First-principles data

Task: estimate the DD-r²SCANH with spin-orbit coupling result for LiLuW2O8 [No. 13].
Answer: theoretical band gap 6.00 eV

Q: What does r²SCAN+rVV10 give for LuAlCl6 [No. 15]?
A: The theoretical band gap is 4.75 eV.

Task: estimate the r²SCAN result for Hf4FeP [No. 124].
Answer: theoretical band gap 0.00 eV

Q: What does HSE06 give for Cs2ReSe4 [No. 62]?
A: The theoretical band gap is 0.00 eV.

Task: estimate the DD-r²SCANH with spin-orbit coupling result for TlInTeSe [No. 8].
Answer: theoretical band gap 1.93 eV

Q: What does PBE give for CsFeP [P4/nmm]?
A: The theoretical band gap is 0.00 eV.

Q: What does HSE06 give for CsBi2CuS4 [No. 36]?
A: The theoretical band gap is 1.27 eV.

Q: What does r²SCAN give for MnFeCrO4 [No. 74]?
A: The theoretical band gap is 0.49 eV.

Task: estimate the r²SCAN+U result for MnVO3 [No. 141].
Answer: theoretical band gap 2.14 eV

Q: What does r²SCAN give for LaOsC2 [No. 38]?
A: The theoretical band gap is 0.00 eV.

Q: What does r²SCAN+rVV10 give for Pt2RhTe4 [No. 166]?
A: The theoretical band gap is 0.00 eV.

Q: What does r²SCAN give for LiMnAuGa [No. 216]?
A: The theoretical band gap is 0.00 eV.

Q: What does r²SCAN+rVV10 give for MnOCl (manganese(III) oxychloride) [No. 59]?
A: The theoretical band gap is 0.00 eV.

Task: estimate the HSEsol result for K3Bi2(PO4)3 [No. 147].
Answer: theoretical band gap 5.02 eV

Task: estimate the r²SCAN+rVV10 result for Li2BeC [P63/mmc].
Answer: theoretical band gap 0.00 eV

Q: What does r²SCAN give for LaLuSc2O6 [No. 31]?
A: The theoretical band gap is 4.77 eV.

Task: estimate the HSE06 result for Ni5U2O12 [No. 148].
Answer: theoretical band gap 0.00 eV

Experiment gives HfGeTe4 (Cmc21) an optical gap of 0.6 eV (assuming an indirect gap, at room temperature, from a Tauc plot of absorption).
Task: estimate the HSE06 result for HfGeTe4 [No. 36].
Answer: theoretical band gap 0.82 eV

Q: What does HSE06 give for La6Hg3Sb8 [No. 5]?
A: The theoretical band gap is 0.00 eV.

Task: estimate the HSE06+D3 result for (PH3F)(BF4) [No. 146].
Answer: theoretical band gap 8.74 eV

Task: estimate the HSE06 result for LuCuTe2 [No. 156].
Answer: theoretical band gap 1.18 eV

Q: What does PBE give for Cs2TiTe3 [Cmcm]?
A: The theoretical band gap is 0.44 eV.

Q: What does HSE06 give for Tl2SnCl6 (thallium hexachlorostannate) [No. 225]?
A: The theoretical band gap is 3.65 eV.

Experimentally, ZnGeP2 (I-42d) has a band gap of 2.2 eV (chalcopyrite, 298 K).
Task: estimate the HSE06 result for chalcopyrite ZnGeP2 [I-42d].
Answer: theoretical band gap 1.89 eV

Q: What does HSEsol give for CsLiMg2Bi2 [No. 25]?
A: The theoretical band gap is 0.49 eV.

Task: estimate the r²SCAN+rVV10 result for NaLiGeS3 [No. 144].
Answer: theoretical band gap 2.73 eV

Task: estimate the r²SCAN result for Nb6TcAu [Pm-3].
Answer: theoretical band gap 0.00 eV

Task: estimate the HSE06 result for Cs2KInP2 [No. 72].
Answer: theoretical band gap 1.66 eV

Q: What does HSE06 give for K2NaSbS3 [Cc]?
A: The theoretical band gap is 3.44 eV.

In experiments on KCl (Fm-3m), the band gap is 8.4 eV (direct).
Task: estimate the HSE06 result for KCl (muriate of potash).
Answer: theoretical band gap 6.60 eV

In the lab, GeS2 (phase not stated) shows a band gap of 3.4 eV.
Task: estimate the DD-r²SCANH with spin-orbit coupling result for tetragonal germanium disulphide [No. 122].
Answer: theoretical band gap 4.02 eV

Task: estimate the HSE06 result for CaBePF [No. 129].
Answer: theoretical band gap 2.04 eV